DFT results

Compound & Space group & Case & Theory & Atomic volume [Å³ per atom] & observed \\
\hline
tetragonal MnFeNi₆ & P4/mmm, no. 123 & - & MACE-MPA-0 (machine-learned potential) & 11 & - \\
TaNb3C4 & P-6m2 & - & CHGNet 0.3.0 (machine-learned potential) & 13 & - \\
Zr3GeO8 & P2/m & - & PBE & 12 & Zr3GeO8 (I-42m): volume = 10.91 Å³/atom (diffraction) \\
trigonal PdTeSe & P3m1, no. 156 & +3% (0001) biaxial strain & PBE+D3(BJ) & 22 & - \\
trigonal ordered Sc₀.₅Ga₀.₅N & P3m1, no. 156 & +2% (112̄0) biaxial strain & PET-OMAD-S (machine-learned potential) & 13 & - \\
cubic HInO₂ & Pa3̄, no. 205 & - & LAK & 10 & HInO2 (Pmn21): volume = 9.80 Å³/atom (diffraction) \\
monoclinic NbTiSi₄ & C2/m, no. 12 & - & LDA & 14 & - \\
CaF2-type CoSi₂ & - & -0.8% (110) biaxial strain & PET-MAD-S 1.6 (machine-learned potential) & 12 & unstrained CoSi2 (Fm-3m): volume = 12.87 Å³/atom (diffraction) \\
orthorhombic Pb₃HfNb₂O₉ & Cmmm, no. 65 & +2% (100) biaxial strain & PET-MAD-S 1.6 (machine-learned potential) & 14 & - \\
rhombohedral ordered CuTa₀.₅Nb₀.₅O₃ & R3, no. 146 & - & PBE & 11 & - \\
orthorhombic Ti₂TaVS₈ & Cmm2, no. 35 & +1% (100) biaxial strain & MACE-MPA-0 (machine-learned potential) & 20 & - \\
orthorhombic HfGeSi₂O₈ & Imm2, no. 44 & - & vdW-DF-cx & 9 & - \\
hexagonal TaNb₂CN₂ & P6̄m2, no. 187 & +4.5% (0001) biaxial strain & PET-MAD-S 1.6 (machine-learned potential) & 12 & - \\
tetragonal ordered Ge₀.₂Si₀.₈C & I4̄, no. 82 & - & MACE-MPA-0 (machine-learned potential) & 11 & - \\
hexagonal Sn & P6₃/mmc, no. 194 & - & PET-OMat-S (machine-learned potential) & 37 & Sn (I41/amd): volume = 27.05 Å³/atom (diffraction) \\
trigonal FeCoSi & P3̄m1, no. 164 & +1.2% (0001) biaxial strain & PBE & 11 & - \\